DFT results

With PBE, we obtain for the (10-10) facet of hexagonal ScHf5 (P-62m, No. 189) (t_film = 9.5 Å) a density of states within about 0.2 eV of the Fermi level of 0.890 states/eV per atom.

With PBEsol, we obtain for orthorhombic LaSc (Pmma, No. 51) a volume of 29 Å³ per atom.

With GLLB-SC, we obtain for cubic Hf3N4 (Fd-3m, No. 227) a hole mass (harmonic mean over directions) of 0.704 m_e.

Calculations on the (110) surface of WGeSi (I4mm) (9.2 Å film) with PBEsol yield a surface energy of 2.2 J/m².

With optB86b-vdW, we obtain for the (110) surface of PaSO (F-43m) (10.5 Å film) a calculated band gap of 0.0 eV.

With PBEsol, we obtain for Sc3AlN4 (Pm-3m) a lattice constant a of 4.389 Å.

Calculations on a substitutional Se impurity at the As site (site 3 of 4) in orthorhombic GaAl5As6 (Pmm2, No. 25) (1/24 substitution) with PBE yield a calculated widest gap near the Fermi level of 1.405 eV and a calculated gap between filled and empty levels of 0.000 eV.

With LDA, we obtain for a neutral As-on-Al antisite (next to 3 As and 1 P) in InAl2P2As (P3m1) (54-atom cell, from the pure elements) (remark: doubtful: it includes the strain energy of another functional's geometry) a formation energy of 2.3 eV.

Calculations on the (001) surface of InI (Cmcm) (14.1 Å film) with PBEsol yield an ionization energy of 5.1 eV.

With r2SCAN, we obtain for a substitutional Cu impurity at the Mg site in monoclinic MgCd2Se3 (P2_1, No. 4) (1/4 substitution) a net spin moment of the cell of 1 μB and a largest spin moment on one atom of 0.358 μB.

With PBEsol, we obtain for Hf7TaC5 (Cm) a formation energy of -0.8 eV per atom.

With HSE06, we obtain for the (111) surface of diamond cubic Si (Fd-3m) (15.8 Å film, hydrogen-capped) an ionization energy of 5.1 eV.

With PBE, we obtain for the (110) facet of B3 TiC (t_film = 10.0 Å) an electron affinity of 3.3 eV.

Calculations on the (001) facet of cubic MoAl12 (Im-3, No. 204) (t_film = 11.3 Å) with r2SCAN (remark: doubtful: it includes the strain energy of another functional's geometry) yield a surface energy of 1.3 J/m².

With WC, we obtain for monoclinic Pb4HfZr3S12 (Pm, No. 6) a hole mass (harmonic mean over directions) of 0.564 m_e.

Calculations on the (100) facet of orthorhombic PbGeSSe (Pmn2_1, No. 31) (t_film = 10.2 Å) with LDA (remark: doubtful: it includes the strain energy of another functional's geometry) yield a surface energy of 0.5 J/m².

With PET-OMat-S (machine-learned potential), we obtain for the (100) facet of tetragonal GeO2 (t_film = 13.3 Å) a surface energy of 0.8 J/m².

Calculations on orthorhombic MnCoNi2B2 (Fmm2, No. 42) with MACE-MPA-0 (machine-learned potential) yield a bulk modulus of 196 GPa.

Calculations on the (110) facet of rock-salt TiN (t_film = 9.0 Å) with PBEsol yield a work function of 3.2 eV. When TiN (Fm-3m) is measured, the work function is 3.74 eV (approximate value).

With vdW-DF2, we obtain for the (100) facet of orthorhombic GaAl4Sb5 (Imm2, No. 44) (t_film = 6.5 Å) an ionization energy of 4.9 eV.

With PBEsol, we obtain for CoIr2 (C2/c) (remark: doubtful) a largest spin moment on one atom of 0.275 μB.

With BLYP, we obtain for hexagonal ZnTe (P6_3mc, No. 186) a calculated smallest direct gap of 1.377 eV. When ZnTe (P63mc) is measured, the band gap is 2.3 eV (nanostructure, micro-photoluminescence of single nanowires at room temperature).

With PBE, we obtain for Ga6PN2As3 (P31m) a bulk modulus of 81 GPa.

Calculations on tetragonal HfZr3CN3 (I4mm, No. 107) with PET-OMAD-S (machine-learned potential) yield a formation energy of -1.8 eV per atom.